First-principles data

beta-magnesium molybdate was studied in revPBE+D3 (remark: D3 may have made this false), where its lattice constant a equals 10.321 Å, its lattice constant b equals 9.315 Å, its unit cell dimension c equals 7.059 Å and its β equals 106.88 degrees.
Measurements on NaLuS2 (R-3m) find a = 3.891 Å (X-ray diffraction). Within BLYP, sodium lutetium sulfide (NaLuS2) (R-3m) is found to have a lattice constant a of 3.964 Å and a unit cell dimension c of 20.291 Å.
Experimentally, BaClF (P4/nmm) has a = 4.394 Å. Within vdW-DF-cx, PbFCl-type barium fluorochloride is found to have a lattice constant a of 4.354 Å and a unit cell dimension c of 7.193 Å.
When SrCO3 (Pnma) is measured, a = 6.02, b = 5.093, c = 8.376 Å (diffraction, on the paper's own axes). aragonite-type strontium carbonate was studied in HSE06, where its lattice constant a equals 6.088 Å, its lattice constant b equals 5.113 Å and its unit cell dimension c equals 8.424 Å.